DFT results

Q: What does r2SCAN give for Fe3Co4Si in Im-3m?
A: The largest atomic moment is 3.10 μB, the magnetisation is 2.02 T, the size of the spin polarisation at Fermi level is 8 % and the lead of parallel spins over the best other order is 197 meV per magnetic atom.

Task: estimate the PBE result for LaMgAg2 in Fm-3m.
Answer: density 6.55 g/cm³, energy above competing phases 17 meV/atom, cohesive energy 2.98 eV/atom and states at Fermi level 1.15 per eV per atom

Task: estimate the r2SCAN+rVV10 result for the copper cobalt scandium oxide CuCo<sub>2</sub>ScO<sub>6</sub> in R3.
Answer: volume 9 Å³/atom

Q: What does r2SCANh give for Cu2MgZrO4 in C2/m?
A: The computed band gap is 2.9 eV.

Task: estimate the r2SCAN result for the cesium chromium fluoride CsCrF<sub>4</sub> in P-62m.
Answer: largest atomic moment 2.33 μB, magnetisation 0.00 T and lead of parallel spins over the best other order -21 meV per magnetic atom

Task: estimate the r2SCAN result for the Ba-Ca-Cd-Bi compound Ba<sub>4</sub>CaCdBi<sub>4</sub> in I222.
Answer: electronic permittivity by r2SCAN 10.01

Q: What does r2SCAN give for Cs<sub>3</sub>Ni(CN)<sub>3</sub> in P-62m?
A: The density is 3.40 g/cm³, the energy above competing phases is 11 meV/atom and the cohesive energy is 4.80 eV/atom.

Q: What does r2SCAN+rVV10 give for BaCrSiS<sub>4</sub> in I-4?
A: The largest atomic moment is 3.33 μB, the magnetisation is 0.00 T and the lead of parallel spins over the best other order is -2 meV per magnetic atom.

Q: What does r2SCAN+rVV10 give for Fr<sub>2</sub>LiOs(CN)<sub>6</sub> in Fm-3m?
A: The formation energy is -0.2 eV/atom.

Task: estimate the PBE result for the Nb-Ru-Os compound Nb<sub>9</sub>Ru<sub>4</sub>Os<sub>3</sub> in Pm-3m.
Answer: volume 16 Å³/atom

Q: What does HSE06 give for antimony telluroiodide in C2/m?
A: The computed least direct gap is 1.70 eV.

Q: What does a learned potential, on a structure that the potential relaxed and DFT didn't give for Li<sub>4</sub>SiO<sub>5</sub> in P2<sub>1</sub>/m?
A: The volume by a learned potential, on a structure that it relaxed and DFT didn't is 9.24 Å³ per atom, the formation energy by a learned potential, on a structure that it relaxed and DFT didn't is -2.322 eV per atom and the energy above rivals by a learned potential, on a structure that it relaxed and DFT didn't is 97 meV per atom.

Q: What does diffusion Monte Carlo on cohesion (with LDA's fixed nodes) give for the magnesium beryllium phosphide MgBe<sub>5</sub>P<sub>4</sub> in P2/m?
A: The cohesive energy by diffusion Monte Carlo is 3.59 eV per atom.

Task: estimate the r2SCAN result for cesium hydride in Cmcm.
Answer: volume 30 Å³/atom
In the lab, CsH (Fm-3m) shows a volume of 32.40 Å³/atom (diffraction).

Q: What does PBEsol, quasi-harmonic to first order give for the sodium uranium fluoride Na<sub>2</sub>U<sub>3</sub>F<sub>12</sub> in P3?
A: The mean linear thermal expansion at 300 K by PBEsol is 18.8 10⁻⁶/K, the mean Grüneisen parameter at 300 K by PBEsol is 1.06 and the thermal pressure coefficient at 300 K by PBEsol is 2.94 MPa/K.

Task: estimate the r2SCAN result for CrSiP<sub>2</sub>N<sub>6</sub> in Cm.
Answer: density 4.24 g/cm³, energy above competing phases 117 meV/atom, cohesive energy 4.95 eV/atom and states at Fermi level 0.03 per eV per atom

Task: estimate the r2SCAN result for the zirconium beryllium telluride Zr<sub>7</sub>Be<sub>2</sub>Te<sub>2</sub> in Imm2.
Answer: density 6.51 g/cm³, cohesive energy 5.17 eV/atom and states at Fermi level 0.83 per eV per atom

Q: What does r2SCAN give for the Li-Nb-Co-Al compound LiNbCoAl<sub>4</sub> in P4/mmm (no spin)?
A: The density is 4.20 g/cm³, the cohesive energy is 4.20 eV/atom and the states at Fermi level is 0.30 per eV per atom.

Q: What does r2SCAN+D4 give for RhTeI in P3m1?
A: The density is 7.03 g/cm³ and the energy above competing phases is 10 meV/atom.

Task: estimate the r2SCAN result for Al(HF<sub>2</sub>)F<sub>2</sub> in R3.
Answer: density 2.28 g/cm³ and cohesive energy 4.68 eV/atom

Task: estimate the r2SCAN result for CaVHO<sub>2</sub> in I4/mcm.
Answer: net magnetic moment 0.0 μB/atom

Q: What does r2SCAN+U+rVV10 give for the sodium mercury manganese fluoride NaHgMnF<sub>6</sub> in P2<sub>1</sub>?
A: The density is 5.65 g/cm³ and the energy above competing phases is 46 meV/atom.

Task: estimate the r2SCAN result for BaLaMgTaO<sub>6</sub> in F-43m.
Answer: volume 13 Å³/atom

Task: estimate the r2SCAN result for MnPtF6 in R-3.
Answer: largest atomic moment 4.07 μB, magnetisation 0.00 T and lead of parallel spins over the best other order -13.6 meV per magnetic atom